{"compound": "Zn6Se2Te3S", "space_group": "C2", "method": "DFT (r2SCAN)", "mean atomic volume [Å³/atom]": 21.3}
{"compound": "Ir3P3I5Cl", "space_group": "P31m", "method": "HSE06+D3(BJ)", "mean atomic volume [Å³/atom]": 23.7}
{"compound": "1T-NbTe2", "system": "-1% uniaxial strain along [1-100]", "method": "r2SCAN+D3(BJ)", "mean atomic volume [Å³/atom]": 26.8, "lab value": "unstrained NbTe2 (C2/m): volume 26.20 Å³/atom (diffraction)"}
{"compound": "intermetallic Ta3Pd2", "space_group": "I4/mmm", "system": "+1% biaxial strain in the (001) plane", "method": "r2SCAN+SOC", "mean atomic volume [Å³/atom]": 16.8}
{"compound": "lanthanum bromide LaBr2", "space_group": "R3m", "system": "+1.2% biaxial strain in the (0001) plane", "method": "vdW-DF3-opt1", "mean atomic volume [Å³/atom]": 33.0, "lab value": "unstrained LaBr2 (P63/mmc): volume 33.71 Å³/atom (diffraction)"}
{"compound": "magnesium beryllium zinc telluride MgBeZn2Te4", "space_group": "P3m1", "method": "DFT (r2SCAN)", "mean atomic volume [Å³/atom]": 28.3}
{"compound": "intermetallic IrPt2Cu", "space_group": "Pmmm", "method": "vdW-DF-cx", "mean atomic volume [Å³/atom]": 14.1}
{"compound": "hafnium tin platinum sulfide HfSn2PtS8", "space_group": "C2/m", "method": "DFT (r2SCAN)", "mean atomic volume [Å³/atom]": 22.8}
{"compound": "intermetallic Zr2Ru3In", "space_group": "P4/mmm", "method": "TM", "mean atomic volume [Å³/atom]": 16.9}
{"compound": "Sb2Se2Te", "space_group": "R-3m", "method": "HSE06+D3(BJ)", "mean atomic volume [Å³/atom]": 26.8, "lab value": "Sb2Se2Te (R3m): volume 28.79 Å³/atom (diffraction)"}
{"compound": "Cu2CdSnSe3S", "space_group": "Cm", "method": "DFT (r2SCAN)", "mean atomic volume [Å³/atom]": 23.7}
{"compound": "Ti2MnIr2CuGa2", "space_group": "P-4m2", "method": "hybrid DFT (HSE06)", "mean atomic volume [Å³/atom]": 13.6}